Calculated properties

monoclinic CuInSO (#12) | r²SCAN | max. Γ phonon freq. (computed cell) 602.2 cm-1 | energy of mixing ΔE_mix (reference states: CuInO2 and CuInS2, both in space group R-3m) 50.77 meV/atom
scrutinyite (PbO2) | r²SCAN | lattice parameter a 5.045 Å | b 5.949 Å | lattice constant c 5.478 Å | D_calc 9.664 g/cm³ | mean nearest-neighbour (NN) spacing 2.137 Å | average distance between O and its 3 nearest neighbours 2.183 Å; vs measured: a = 4.948, b = 5.951, c = 5.497 Å (diffraction, on the paper's own axes), density = 9.8 g/cm³ (α (columbite), X-ray)
cubic BaLu2Se4 (#227) | PBEsol | calculated energy band gap 2.0 eV
tetragonal BeZnO2 (#122), (100) biaxial strain, ε∥ = +1.5%, ε⊥ = 0 | HSE06 | calculated minimum direct band gap 4.455 eV
cubic IrRh7 (#225) | HSE06 (remark: without LO-TO splitting) | highest-frequency Γ mode without LO–TO splitting 244 cm-1
orthorhombic CrIr5 (#65) | WC | density of electronic states g(E) within roughly 0.2 eV on either side of the Fermi level 0.797 states/eV per atom | spin polarisation of the electronic states near the Fermi level 19.48 % | max. atomic spin moment ms 1.312 Bohr magnetons
cubic NiAlAs (#216) | r²SCAN | density of electronic states g(E) within roughly 0.2 eV on either side of the Fermi level 0.207 states/eV per atom | average band velocity magnitude at EF 5.729 10⁵ m/s
VCr2Rh9 (P-3m1) | PET-OMat-S (machine-learned potential) | stiffness matrix element C44 130.0 GPa | Poisson's ratio (Voigt–Reuss–Hill average) 0.233 | longitudinal wave velocity of the polycrystalline aggregate 6.193 km s⁻¹ | vt (polycrystal) 3.653 km s⁻¹ | Debye temperature from elastic constants 504.4 K
tetragonal Rh4Co (#87) | MACE-MPA-0 (machine-learned potential) | compression modulus 266 GPa
hexagonal Ti4CuGaN2 (#187) | rev-vdW-DF2 | density of electronic states g(E) within roughly 0.2 eV on either side of the Fermi level 0.607 states/eV per atom
rhombohedral Si4Ge3Sn (#160) | r2SCAN+SOC | density of electronic states g(E) within roughly 0.2 eV on either side of the Fermi level 0.069 states/eV per atom
monoclinic FePtNi10 (#12), -1.6% uniaxial deformation along [010] | PBEsol+DMFT | max. long-lived d moment (PM state) 2.764 Bohr magnetons | largest instantaneous d-electron local moment 2.929 Bohr magnetons
monoclinic AlVO4 (#12) | r2SCAN-L (remark: doubtful) | electron effective mass 3.16 m₀
tetragonal Ag3TiAl4 (#123), at the lattice parameters of Ag3CoAl4 | TM | density of electronic states g(E) within roughly 0.2 eV on either side of the Fermi level 0.288 states/eV per atom
rhombohedral Cd2ScIn3O8 (#166) | r²SCAN | D_calc 6.425 g/cm³ | mean nearest-neighbour (NN) spacing 2.158 Å | lattice parameter a 6.496 Å | lattice constant c 15.75 Å | average distance between In and its 6 nearest neighbours 2.184 Å | average distance between Sc and its 6 nearest neighbours 2.134 Å
LaEuPo2 (P4/mmm) | PBEsol+U | volume 36 Å³/atom
C15b Laves phase MgCu4Sn | HSE06 | volume 15 Å³/atom
rhombohedral Pd2NiIn4 (#166) | MACE-MPA-0 (machine-learned potential) (remark: without LO-TO splitting) | highest-frequency Γ mode without LO–TO splitting 180 cm-1
monoclinic KBr2 (#12) | AM05 | volume 43 Å³/atom
tetragonal W3MoSi8 (#123) | r²SCAN | electron-phonon resistivity at 300 K 12 μΩ·cm
tetragonal SnSi3 (#115), at a pressure of 2 GPa | r²SCAN | volume 23 Å³/atom
2H-SiGe, -1.2% (0001) biaxial strain | PET-OMat-S (machine-learned potential) | volume 21 Å³/atom
Ni6Te3Se (R3) | MACE-MPA-0 (machine-learned potential) | compression modulus 85 GPa
monoclinic GeSnS2Se2 (#6) | LDA | calculated minimum direct band gap 0.313 eV